cubic Lu4Sc4OsIr7 in P-43m; DFT (PBEsol); volume per atom 17.1 Å³ per atom
CaMnPH in P4/nmm; r2SCAN meta-GGA; volume per atom 15.8 Å³ per atom
triclinic Cu(SCN)2 in P-1; r2SCAN+rVV10; volume per atom 16.6 Å³ per atom [experiment: volume = 17.25 Å³/atom (300 K, diffraction)]
MgScS2 in R-3m; r2SCAN meta-GGA; volume per atom 17.7 Å³ per atom
CeSn7O16 in P-421m, no spin; HSE06 hybrid DFT; volume per atom 12.4 Å³ per atom
tetragonal TiTaC2 in P42/mmc; r2SCAN meta-GGA; volume per atom 10.7 Å³ per atom
orthorhombic GaSnNbO6 in Pna21; HSE06 hybrid DFT; volume per atom 11.0 Å³ per atom
cubic Li8Cu3ZnGe4 in P-43m; r2SCAN+rVV10; volume per atom 13.1 Å³ per atom
monoclinic WO3 in P21/c; r2SCANh; volume per atom 13.2 Å³ per atom [experiment: WO3 (P4/nmm): volume = 13.83 Å³/atom (diffraction)]
CuAl2GeSiAs5 in C2; HSE06 hybrid DFT; volume per atom 21.9 Å³ per atom
trigonal Cs8Rb9O4 in P-3; r2SCAN+rVV10; volume per atom 58.8 Å³ per atom
hexagonal Zr2BeB3 in P-6m2; r2SCAN meta-GGA; volume per atom 10.9 Å³ per atom
monoclinic Cs3SbF6 in P21; r2SCAN meta-GGA; volume per atom 22.6 Å³ per atom
rhombohedral WB6O12 in R-3; r2SCAN meta-GGA; volume per atom 10.6 Å³ per atom
cubic BaLaGaTiO6 in F-43m; r2SCANh; volume per atom 12.1 Å³ per atom
monoclinic Zn2SnSiN4 in Pc; r2SCAN meta-GGA; volume per atom 11.8 Å³ per atom
orthorhombic Cs2Tl2PtSn2Te9 in Fmmm; r2SCAN+rVV10; volume per atom 35.2 Å³ per atom
tetragonal Be2GeO4 in I-4; r2SCAN meta-GGA; volume per atom 9.1 Å³ per atom
rhombohedral MnAlAsSe in R3m; r2SCAN meta-GGA; volume per atom 23.8 Å³ per atom
trigonal YMgIn3SnN6 in P3; r2SCAN meta-GGA; volume per atom 15.0 Å³ per atom
Ta6WMnFe8Sb8 in F-43m; r2SCAN meta-GGA; volume per atom 17.1 Å³ per atom
Cu2HgSiTe3S in Cm; r2SCAN+rVV10; volume per atom 25.2 Å³ per atom
Ca4PbTe5 in R-3m; r2SCAN+rVV10; volume per atom 32.5 Å³ per atom
rhombohedral YAgO2 in R-3m; r2SCAN meta-GGA; volume per atom 16.5 Å³ per atom